Relaxed structures from a DFT study of interstitial K in CdS (P63mc)

They can include metastable forms and reference structures, such as a clean host or a free molecule. Learned potentials proposed many of the starting structures, and made any amorphous part.

A periodic cell (Cd24KS24, charge +1), relaxed in r2SCAN+rVV10:
49
Lattice="8.2872 0 -6.7361 -4.1436 7.1769 -6.7361 4.1436 7.1769 6.7361" pbc="T T T"
K 4.167 7.184 -12.377
S 4.206 4.759 -7.592
S 2.043 8.346 -7.598
S 6.225 8.431 -7.596
Cd 2.168 5.978 -6.756
Cd 6.195 6.055 -6.759
Cd 4.11 9.508 -6.754
S 8.314 2.476 -4.255
S 4.153 2.425 -4.215
S -1.98 5.967 -4.243
S 2.143 6.018 -4.239
S 6.219 6.025 -4.24
S 4.175 9.545 -4.237
S 0.055 9.597 -4.213
S 8.326 9.558 -4.211
S 6.19 13.135 -4.236
Cd 2.12 1.207 -3.353
Cd 6.196 1.242 -3.372
Cd 0.108 4.802 -3.435
Cd 4.188 4.81 -3.371
Cd 8.29 4.862 -3.441
Cd -1.994 8.422 -3.37
Cd 2.11 8.387 -3.365
Cd 6.249 8.395 -3.367
Cd 4.136 11.917 -3.435
Cd 8.329 11.918 -3.364
Cd 0.024 11.969 -3.346
S 8.11 4.694 -0.915
S 0.032 5.003 -0.908
S 4.339 11.844 -0.911
S 2.053 1.174 -0.814
S 4.114 4.77 -0.842
S 6.261 8.342 -0.837
S 2.095 8.421 -0.836
S 10.411 8.355 -0.808
S 0.013 12.004 -0.805
Cd 0.013 2.694 -0.157
Cd 10.115 5.828 -0.136
Cd 2.346 13.005 -0.148
Cd 4.131 2.382 -0.009
Cd 6.141 5.978 0.03
Cd 2.136 6.056 0.034
Cd 4.198 9.495 0.032
Cd 8.319 9.544 -0.009
Cd 0.019 9.596 -0.006
S 2.114 6.011 2.558
S 6.23 5.993 2.556
S 4.189 9.577 2.557
Cd 2.114 8.402 3.388

A periodic cell (Cd48KS48, charge +1), relaxed in r2SCAN+rVV10:
97
Lattice="0 0 13.4722 12.4308 7.1769 0 0 14.3539 0" pbc="T T T"
Cd 6.127 5.96 0.007
Cd 2.088 6.057 0.006
Cd 4.189 9.505 0.009
Cd 6.289 13.137 0.009
Cd 10.325 13.235 0.011
Cd 8.22 16.683 0.009
K 12.422 7.175 1.115
S 4.142 2.396 2.518
S 10.28 5.94 2.524
S 2.067 5.999 2.53
S 6.196 5.973 2.531
S 4.153 9.561 2.532
S 8.277 9.572 2.518
S 12.426 9.652 2.521
S 2.138 13.115 2.521
S 6.225 13.148 2.532
S 10.357 13.175 2.534
S 8.266 16.74 2.532
S 12.426 16.74 2.519
Cd 2.108 1.22 3.41
Cd 4.125 4.783 3.359
Cd 8.22 4.751 3.415
Cd -0.001 4.853 3.412
Cd 2.072 8.387 3.36
Cd 6.22 8.362 3.36
Cd 10.312 8.4 3.412
Cd 4.197 11.927 3.412
Cd 8.299 11.959 3.36
Cd 6.199 15.538 3.359
Cd 10.348 15.566 3.36
Cd 12.425 19.089 3.412
S 2.054 1.19 5.923
S 4.125 4.771 5.887
S 8.271 4.784 5.935
S 2.056 8.392 5.888
S 6.226 8.372 5.888
S 10.363 8.37 5.925
S 8.293 11.946 5.887
S 4.142 11.958 5.933
S 12.426 11.971 5.933
S 6.188 15.548 5.886
S 10.359 15.571 5.887
S 12.422 19.151 5.924
Cd 4.131 2.392 6.746
Cd 2.081 6.005 6.71
Cd 6.18 5.985 6.712
Cd 4.148 9.546 6.71
Cd 8.283 9.567 6.749
Cd 6.234 13.158 6.705
Cd 10.34 13.182 6.705
Cd 8.265 16.725 6.708
Cd 12.423 16.752 6.749
Cd 10.344 5.98 6.757
Cd 12.426 9.58 6.759
Cd 2.071 13.153 6.759
S 2.091 6.007 9.24
S 6.18 5.988 9.242
S 4.151 9.54 9.24
S 6.245 13.167 9.238
S 10.335 13.183 9.238
S 8.275 16.716 9.24
S 4.13 2.39 9.28
S 10.358 5.98 9.297
S 8.292 9.563 9.282
S 12.426 9.571 9.298
S 2.07 13.159 9.298
S 12.429 16.758 9.282
Cd 8.252 4.764 9.975
Cd 4.179 11.945 9.976
Cd 12.426 12.004 9.976
Cd 2.071 1.199 10.124
Cd 4.132 4.785 10.094
Cd 2.074 8.383 10.094
Cd 6.215 8.367 10.095
Cd 10.353 8.374 10.125
Cd 8.293 11.958 10.092
Cd 6.204 15.548 10.093
Cd 10.356 15.56 10.095
Cd 12.429 19.137 10.126
S 8.088 4.672 12.525
S 4.327 11.849 12.526
S 12.421 12.18 12.527
S 4.077 4.762 12.628
S 6.252 8.331 12.629
S 2.074 8.431 12.629
S 8.338 11.939 12.628
S 6.158 15.508 12.629
S 10.338 15.609 12.63
S 2.013 1.165 12.673
S 10.399 8.342 12.675
S 12.421 19.193 12.675
Cd 10.073 5.819 13.346
Cd 12.421 9.885 13.339
Cd 2.339 12.995 13.34
Cd 4.103 2.373 13.457
Cd 8.307 9.549 13.457
Cd 12.422 16.779 13.457

A periodic cell (Cd24KS24, charge +1), relaxed in HSE06:
49
Lattice="8.2872 0 -6.7361 -4.1436 7.1769 -6.7361 4.1436 7.1769 6.7361" pbc="T T T"
K 4.167 7.184 -12.377
S 4.206 4.759 -7.592
S 2.043 8.346 -7.598
S 6.225 8.431 -7.596
Cd 2.168 5.978 -6.756
Cd 6.195 6.055 -6.759
Cd 4.11 9.508 -6.754
S 8.314 2.476 -4.255
S 4.153 2.425 -4.215
S -1.98 5.967 -4.243
S 2.143 6.018 -4.239
S 6.219 6.025 -4.24
S 4.175 9.545 -4.237
S 0.055 9.597 -4.213
S 8.326 9.558 -4.211
S 6.19 13.135 -4.236
Cd 2.12 1.207 -3.353
Cd 6.196 1.242 -3.372
Cd 0.108 4.802 -3.435
Cd 4.188 4.81 -3.371
Cd 8.29 4.862 -3.441
Cd -1.994 8.422 -3.37
Cd 2.11 8.387 -3.365
Cd 6.249 8.395 -3.367
Cd 4.136 11.917 -3.435
Cd 8.329 11.918 -3.364
Cd 0.024 11.969 -3.346
S 8.11 4.694 -0.915
S 0.032 5.003 -0.908
S 4.339 11.844 -0.911
S 2.053 1.174 -0.814
S 4.114 4.77 -0.842
S 6.261 8.342 -0.837
S 2.095 8.421 -0.836
S 10.411 8.355 -0.808
S 0.013 12.004 -0.805
Cd 0.013 2.694 -0.157
Cd 10.115 5.828 -0.136
Cd 2.346 13.005 -0.148
Cd 4.131 2.382 -0.009
Cd 6.141 5.978 0.03
Cd 2.136 6.056 0.034
Cd 4.198 9.495 0.032
Cd 8.319 9.544 -0.009
Cd 0.019 9.596 -0.006
S 2.114 6.011 2.558
S 6.23 5.993 2.556
S 4.189 9.577 2.557
Cd 2.114 8.402 3.388

A periodic cell (Cd24KS24, net moment 1 μB), relaxed in HSE06:
49
Lattice="8.2872 0 -6.7361 -4.1436 7.1769 -6.7361 4.1436 7.1769 6.7361" pbc="T T T"
K 4.168 7.185 -12.388
S 4.211 4.757 -7.587
S 2.036 8.341 -7.591
S 6.224 8.436 -7.592
Cd 2.172 5.974 -6.755
Cd 6.194 6.06 -6.758
Cd 4.105 9.503 -6.755
S 8.319 2.471 -4.256
S 4.154 2.422 -4.213
S -1.98 5.968 -4.25
S 2.146 6.018 -4.238
S 6.219 6.022 -4.239
S 4.173 9.544 -4.238
S 0.056 9.602 -4.211
S 8.326 9.559 -4.209
S 6.191 13.136 -4.242
Cd 6.198 1.241 -3.364
Cd 0.106 4.806 -3.44
Cd 4.186 4.808 -3.37
Cd 8.289 4.858 -3.441
Cd -1.989 8.422 -3.364
Cd 2.108 8.386 -3.366
Cd 6.247 8.393 -3.367
Cd 4.138 11.918 -3.437
Cd 8.328 11.92 -3.359
Cd 2.118 1.207 -3.349
Cd 0.023 11.971 -3.341
S 8.091 4.682 -0.922
S 0.032 5.026 -0.921
S 4.356 11.832 -0.917
S 2.052 1.175 -0.811
S 4.107 4.77 -0.843
S 6.265 8.336 -0.838
S 2.097 8.426 -0.838
S 10.415 8.352 -0.804
S 0.014 12.01 -0.8
Cd 0.014 2.711 -0.165
Cd 2.363 13.002 -0.156
Cd 10.1 5.822 -0.143
Cd 4.129 2.385 -0.006
Cd 6.137 5.976 0.031
Cd 2.134 6.061 0.033
Cd 4.204 9.491 0.034
Cd 8.322 9.544 -0.008
Cd 0.019 9.599 -0.005
S 2.113 6.011 2.56
S 6.23 5.994 2.558
S 4.188 9.577 2.561
Cd 2.111 8.4 3.393

A periodic cell (Cd24KS24, charge +1), relaxed in DD-RSH-CAM:
49
Lattice="8.2872 0 -6.7361 -4.1436 7.1769 -6.7361 4.1436 7.1769 6.7361" pbc="T T T"
K 4.167 7.184 -12.377
S 4.206 4.759 -7.592
S 2.043 8.346 -7.598
S 6.225 8.431 -7.596
Cd 2.168 5.978 -6.756
Cd 6.195 6.055 -6.759
Cd 4.11 9.508 -6.754
S 8.314 2.476 -4.255
S 4.153 2.425 -4.215
S -1.98 5.967 -4.243
S 2.143 6.018 -4.239
S 6.219 6.025 -4.24
S 4.175 9.545 -4.237
S 0.055 9.597 -4.213
S 8.326 9.558 -4.211
S 6.19 13.135 -4.236
Cd 2.12 1.207 -3.353
Cd 6.196 1.242 -3.372
Cd 0.108 4.802 -3.435
Cd 4.188 4.81 -3.371
Cd 8.29 4.862 -3.441
Cd -1.994 8.422 -3.37
Cd 2.11 8.387 -3.365
Cd 6.249 8.395 -3.367
Cd 4.136 11.917 -3.435
Cd 8.329 11.918 -3.364
Cd 0.024 11.969 -3.346
S 8.11 4.694 -0.915
S 0.032 5.003 -0.908
S 4.339 11.844 -0.911
S 2.053 1.174 -0.814
S 4.114 4.77 -0.842
S 6.261 8.342 -0.837
S 2.095 8.421 -0.836
S 10.411 8.355 -0.808
S 0.013 12.004 -0.805
Cd 0.013 2.694 -0.157
Cd 10.115 5.828 -0.136
Cd 2.346 13.005 -0.148
Cd 4.131 2.382 -0.009
Cd 6.141 5.978 0.03
Cd 2.136 6.056 0.034
Cd 4.198 9.495 0.032
Cd 8.319 9.544 -0.009
Cd 0.019 9.596 -0.006
S 2.114 6.011 2.558
S 6.23 5.993 2.556
S 4.189 9.577 2.557
Cd 2.114 8.402 3.388

A periodic cell (Cd24KS24, net moment 1 μB), relaxed in DD-RSH-CAM:
49
Lattice="8.2872 0 -6.7361 -4.1436 7.1769 -6.7361 4.1436 7.1769 6.7361" pbc="T T T"
K 4.168 7.186 -12.393
S 4.213 4.755 -7.587
S 2.034 8.341 -7.591
S 6.224 8.438 -7.592
Cd 2.173 5.973 -6.756
Cd 6.195 6.062 -6.759
Cd 4.104 9.503 -6.755
S 8.319 2.463 -4.261
S -1.987 5.971 -4.255
S 4.152 2.421 -4.212
S 2.145 6.018 -4.238
S 6.219 6.022 -4.239
S 4.174 9.545 -4.237
S 0.057 9.603 -4.21
S 8.328 9.558 -4.208
S 6.197 13.14 -4.248
Cd 6.198 1.242 -3.364
Cd 0.101 4.809 -3.442
Cd 4.186 4.808 -3.371
Cd 8.288 4.852 -3.443
Cd -1.989 8.422 -3.365
Cd 2.107 8.386 -3.366
Cd 6.247 8.393 -3.367
Cd 4.144 11.92 -3.439
Cd 8.327 11.92 -3.36
Cd 2.117 1.207 -3.345
Cd 0.024 11.972 -3.338
S 8.088 4.68 -0.924
S 0.032 5.029 -0.923
S 4.359 11.83 -0.919
S 2.047 1.172 -0.806
S 4.106 4.769 -0.842
S 6.267 8.335 -0.838
S 10.42 8.349 -0.798
S 2.096 8.427 -0.837
S 0.014 12.015 -0.795
Cd 0.015 2.71 -0.166
Cd 2.362 13.002 -0.157
Cd 10.1 5.822 -0.144
Cd 4.127 2.384 -0.006
Cd 6.136 5.975 0.032
Cd 2.133 6.062 0.034
Cd 4.205 9.491 0.035
Cd 8.324 9.543 -0.008
Cd 0.019 9.602 -0.005
S 2.113 6.01 2.563
S 6.231 5.994 2.561
S 4.187 9.578 2.565
Cd 2.111 8.399 3.397
